ordered Cd0.5Zn0.5S (#156), (0001)-plane biaxial strain: -2%
functional: PET-OMAD-S+D3(BJ) (machine-learned potential)
energy relative to the unstrained cell: 6.187 meV/atom
mean in-plane stress, positive in tension: -2.402 GPa

C14H24N2NiO15P4 (#15), under an applied pressure of 1.5 GPa
functional: rVV10
volume: 9 Å³/atom
measured: C14H24N2NiO15P4 (C2/c) at ambient pressure: volume = 9.56 Å³/atom (293 K, diffraction)

aluminium diboride (#191), +2% [11-20] uniaxial strain
functional: r2SCAN
density of states within about 0.2 eV of the Fermi level: 0.116 states/eV per atom
energy relative to the unstrained cell: 5.998 meV/atom
uniaxial stress, positive in tension: 11.21 GPa

ordered ZnSe0.5Te0.5 (#115)
functional: PBEsol
calculated band gap: 0.9 eV
measured: ZnSe0.5Te0.5 (alloy, F-43m): band gap = 2.3 eV

Al3AsP6Sb4 (#160)
functional: r2SCAN
volume: 29 Å³/atom

Ge3SeTe2 (Pmmn), +2% biaxial strain in the (100) plane
functional: r2SCAN
energy relative to the unstrained cell: 2.816 meV/atom
mean in-plane stress, positive in tension: 0.929 GPa

C6H4Br2O2Se (Pc), at 0.5 GPa
functional: r²SCAN+D3(BJ)-ATM
remark: doubtful
hole mass (harmonic mean over directions): 4.713 m_e

neptunium(III) bromide (#176), (0001)-plane biaxial strain: +1.6%
functional: HSE06
calculated band gap: 3.3 eV

Li4O4Pt (#87)
functional: BEEF-vdW
remark: doubtful: it relaxed to a cell whose proportions differ from the given one's by over 8%
density of states within about 0.2 eV of the Fermi level: 1.125 states/eV per atom

CuGePSe (#160), (10-10)-plane biaxial strain: +0.75%
functional: SevenNet-l3i5 (machine-learned potential)
energy relative to the unstrained cell: 0.700 meV/atom
mean in-plane stress, positive in tension: 0.711 GPa

trimagnesium dinitride (#164), biaxially strained by +3% in the (11-20) plane, cell otherwise fixed
functional: HSE06
calculated band gap: 2.4 eV
measured: unstrained Mg3N2 (Ia-3): band gap = 2.8 eV

Co2NiTa (#119), sheared by +1.5% between the [100] and [001] axes
functional: r2SCAN
magnetic moment: 0.5 μB/atom